First-principles data

According to r²SCAN, pyrochlore Lu$_2$Sn$_2$O$_7$ has a net moment of 0.00 μB/atom.

At the HSEsol level, Ruddlesden–Popper Cs$_2$PbI$_2$Cl$_2$ shows an energy of formation of -1.54 eV/atom.

In the lab, Ni0.5Pt0.5 (alloy, Fm-3m) shows an ordered moment of 0.28 μB (for Ni, magnetic diffuse neutron scattering). In the lab, NiPt (disordered, Fm-3m) shows a saturation moment per atom of 0.25 μB (disordered, vibrating sample magnetometer). According to GGA-PBE, NiPt (space group Pnma) has a largest atomic moment of 0.78 μB, a magnetisation of 0.49 T, a size of the spin polarisation at Fermi level of 74 % and a lead of parallel spins over the best other order of 32 meV per magnetic atom.

According to HSE, Sr$_3$MoO$_6$ (space group P2$_1$/c) has a theoretical band gap of 3.70 eV.